Calculated properties

compound & space group & system & functional & remark & result & experimental value \\
\hline
monoclinic PtLi$_{2}$O$_{3}$ & C2/m, #12 & - & DFT-HSE06 & - & theoretical electronic band gap 3.81 eV & band gap 2.3 eV (UV-visible reflectance) \\
orthorhombic Hf$_{23}$AuO$_{48}$ & Imm2, #44 & - & DFT-r2SCAN & - & theoretical density 10.42 g/cm³; decomposition energy ΔE$_{d}$ (compound minus competing phases) 74 meV/atom; atomization energy per atom 7.55 eV atom⁻¹ & - \\
spinel Rh$_{2}$MnO$_{4}$ & - & - & r2SCAN+U & - & formation energy from the elements -1.33 eV atom⁻¹ & - \\
(001) orthorhombic Co$_{3}$KO$_{6}$ surface & Cmcm, #63 & - & DFT-r2SCAN & - & E$_{surf}$ 0.41 J m-2 & - \\
(111) tetragonal MoGeSb surface & P4/nmm, #129 & - & DFT-PBEsol & - & work function 4.51 eV & - \\
rhombohedral ScCsTe$_{2}$ & R$\bar{3}$m, #166 & - & DFT-HSE06 & - & theoretical electronic band gap 1.61 eV & - \\
(0001) trigonal Pt$_{2}$Rh surface & P$\bar{3}$m1, #164 & - & r2SCAN+rVV10 & - & E$_{surf}$ 1.87 J m-2 & - \\
Cu3Au-type Pt$_{3}$Mg & - & - & DFT-r2SCAN & - & theoretical density 16.70 g/cm³; atomization energy per atom 5.31 eV atom⁻¹; electronic density of states at the Fermi level N(E$_{F}$) 0.943 per eV per atom & - \\
Cs2Li2CuGaS4 & Ibam & (123) surface & DFT-r2SCAN & - & E$_{surf}$ 0.34 J m-2 & - \\
tetragonal Hf$_{6}$CsTe$_{2}$ & I4/mmm, #139 & - & r2SCAN+rVV10 & - & incompressibility 70 GPa & - \\
rhombohedral IrBa$_{4}$O$_{6}$ & R$\bar{3}$c, #167 & - & DFT-r2SCAN & - & elongation of the equilibrium crystal shape 1.34; ECS flatness 1; largest {hkl} Wulff area fraction 39 %; surface energy weighted by Wulff facet area fractions 0.78 J m-2; formation energy at a particle size of 5 nm -2.274 eV atom⁻¹; ECS sphericity 0.93 & - \\
(110) tetragonal AgLa$_{2}$LiO$_{4}$ surface & P4/mmm, #123 & - & DFT-r2SCAN & - & E$_{surf}$ 0.53 J m-2 & - \\
tetragonal Sc$_{16}$CsN$_{16}$ & I$\bar{4}$2m, #121 & - & DFT-r2SCAN & - & formation energy from the elements -2.07 eV atom⁻¹ & - \\
4H(a)-TaSe$_{2}$ & - & - & r2SCAN+rVV10 & - & formation energy from the elements -0.94 eV atom⁻¹ & - \\
(001) orthorhombic Rh$_{4}$Y$_{5}$ surface & Pnma, #62 & - & DFT-r2SCAN & - & work function 2.82 eV & - \\
triclinic Sc$_{11}$Bi$_{12}$AcO$_{36}$ & P1, #1 & - & DFT-r2SCAN & - & elastic shear modulus 54 GPa; elastic modulus 135 GPa & - \\
trigonal Al$_{5}$Mg$_{3}$BiLa$_{12}$Se$_{27}$ & P3, #143 & - & DFT-r2SCAN & - & theoretical density 5.45 g/cm³; decomposition energy ΔE$_{d}$ (compound minus competing phases) 37 meV/atom; atomization energy per atom 4.79 eV atom⁻¹ & - \\
(001) monoclinic LuGdRbCsO$_{4}$ surface & P2/m, #10 & - & r2SCAN+rVV10 & may be polar & E$_{surf}$ 1.92 J m-2 & - \\
hexagonal TaGaTe$_{2}$ & P$\bar{6}$m2, #187 & - & DFT-r2SCAN & - & theoretical electronic band gap 0.00 eV & - \\
monoclinic Bi$_{3}$Sr$_{8}$SbTe$_{2}$ & C2, #5 & - & DFT-HSE06 & - & theoretical direct band gap 1.68 eV; theoretical band gap with SOC 1.24 eV & - \\
Ru4Ta3O14 & P42/mnm & (102) surface & DFT-r2SCAN & - & E$_{surf}$ 1.72 J m-2 & - \\
hexagonal NiThGe & P6$_{3}$/mmc, #194 & - & DFT-r2SCAN & - & electronic density of states at the Fermi level N(E$_{F}$) 0.42 per eV per atom & - \\
Rh15IrAs8 & P-42m & - & DFT-r2SCAN & - & theoretical electronic band gap 0.00 eV & - \\
trigonal NiCa$_{2}$F$_{6}$ & P$\bar{3}$, #147 & - & r2SCAN+U+rVV10 & - & volume per atom 11.3 A^3/atom & - \\